Calculated properties

| Crystal | Symmetry | Case | experiment | Method | Remark | Result |
|---|---|---|---|---|---|---|
| orthorhombic Ag<sub>3</sub>PS<sub>4</sub> | Pmn2<sub>1</sub>, no. 31 | applied [001]–[010] shear of +6.75% | - | r2SCAN | - | electron effective mass 0.24 electron masses |
| orthorhombic Ti<sub>5</sub>Cu<sub>6</sub>Al | Immm, no. 71 | +0.8% equibiaxial strain in (010) | - | EAM (force field) | doubtful: it relaxed to a cell whose proportions differ from the given one's by over 8% | energy relative to the unstrained cell 0.091 meV/atom; mean in-plane stress, positive in tension 0.137 GPa |
| hexagonal Ga<sub>2</sub>O<sub>3</sub> | P6<sub>3</sub>/mmc, no. 194 | - | Ga2O3 (C2/m): volume 10.44 Å³/atom (273 K, diffraction) | LDA+U | - | volume 10 Å³ per atom |
| orthorhombic Ca<sub>3</sub>LaTe<sub>4</sub> | Cmmm, no. 65 | constrained to the Ca<sub>3</sub>LaSe<sub>4</sub> lattice | - | vdW-DF2 | - | density of states within about 0.2 eV of the Fermi level 0.239 states/eV per atom |
| ZnAl<sub>2</sub>O<sub>4</sub> spinel | Fd-3m, no. 227 | - | - | HSE06 | - | calculated band gap 5.9 eV |
| C7H5BrTe2 | P21 | - | - | PBEsol+D3(BJ) | - | calculated band gap 0.5 eV |
| tetragonal RbMnSb | P4/nmm, no. 129 | - | volume 31.60 Å³/atom (diffraction) | PBEsol | not the ground state | volume 30 Å³ per atom |
| VAu2 | P6/mmm | - | - | r2SCAN | not the ground state; doubtful | density of states within about 0.2 eV of the Fermi level 0.597 states/eV per atom; mean Fermi velocity 3.446 10⁵ m/s; shear modulus (Hill average) 46.12 GPa; Young's modulus (Hill average) 127.8 GPa; elastic constant C11 276.0 GPa; elastic constant C12 201.6 GPa |